DFT results

compound, space group, system, expt., functional, remark, computed band gap [eV]
Cl2 Sr1, "P42/mnm, No. 136", -, Cl2 Sr1 (Fm-3m): band gap 7.5 eV (Cl K and L2), HSE06@PBE, -, 6.6
InGaSe2, R3m, +2.4% uniaxial strain along [11-20], -, LDA, doubtful: the gap is so narrow that the bands may be crossed or inverted, 0.1